DFT results

magnesium metagermanate (C2/m); PBEsol; calculated band gap E_g 2.81 eV; vs experiment: MgGeO3 (Pbca): optical gap = 5.68 eV (polycrystal, 295 K, diffuse reflectance)
(010)-oriented Ta3CN2 surface (Amm2), t_film = 9.1 Å; PBEsol; surface energy γ 3.50 J m-2
γ-Si2GeN4; r²SCAN; calculated band gap E_g 3.71 eV
β-H2NiO2, point defect N_O, biaxial ε_∥ = +0.75% on (0001), 8.33% N; rev-vdW-DF2; net μ_spin per cell 11 μB; maximum spin magnetic moment on a single atom 1.584 μB
HfZrO4 (Pmmn), (100) surface, 5.3 Å film; HSE06@PBE; EA 1.42 eV
rock-salt lead(II) selenide (Fm-3m); PBE; atomic volume 30.0 Å³ per atom; vs experiment: volume = 28.45 Å³/atom (120 K, diffraction)
A15 niobium-germanium, point defect V_Nb⁰, 32-atom simulation cell; PBEsol (remark: doubtful: the average over energy may be far from the value at the Fermi level itself, and can even change the other way); near-Fermi-level density of states (DOS, window half-width ≈ 0.4 eV) 0.927 states/eV per atom
tin(IV) nitride (I4_1/amd), point defect Al_Sn (4-fold site), 1-in-12 replacement; PBEsol+D3(BJ) (remark: doubtful); net μ_spin per cell 0.976 μB
(100)-oriented WMo5 surface (P2/m), t_film = 5.4 Å; PBEsol; average nearest-neighbour interatomic distance 2.516 Å; geometric slab thickness excluding atomic radii 3.974 Å; shortest interatomic distance 2.487 Å
PtNiSi (I-4m2); PBE (remark: without LO-TO splitting); highest phonon wavenumber at q = 0 (without LO–TO splitting) 355 1/cm
galena (PbS) (Fm-3m), (110) surface, 10.4 Å film; LDA; work function φ 4.50 eV; vs experiment: PbS (Fm-3m): work function = 4.8 eV
OsCoSb4 (P2/m); PET-OMat-S (machine-learned potential); atomic volume 21.3 Å³ per atom